Cs7Fe4F15 (P21/c): calculated and measured properties

Volume: expt.: 19.86 Å³/atom (diffraction) | calculated: r2SCAN+U 19.77 Å³/atom